DFT results

We ran HSE06 on Sn3NiN in Cmcm and found that its volume is 17 Å³ per atom.
When Co3N in P6322 (-2.25% biaxial strain in the (11-20) plane) is calculated with HSE06 (remark: doubtful: the cell isn't fully relaxed), the volume is 11 Å³ per atom.
When HfZrSi2O8 in I-4 (-2.4% biaxial strain in the (001) plane) is calculated with PBEsol, the volume is 9 Å³ per atom.
When ZnWO4 in C2/c is calculated with r2SCAN+rVV10, the volume is 12 Å³ per atom. In the lab, ZnWO4 (P2/c) shows a volume of 11.03 Å³/atom (diffraction).
When B1 BaO is calculated with r2SCAN, the volume is 21 Å³ per atom.
When TaSi2C3 in P63mc is calculated with HSE12+SOC, the volume is 12 Å³ per atom.
When Ca2RhPdZn in Cm is calculated with SevenNet-0 (machine-learned potential), the volume is 21 Å³ per atom.
We ran LDA on Sc4As3Sb in Cmmm and found that its volume is 20 Å³ per atom.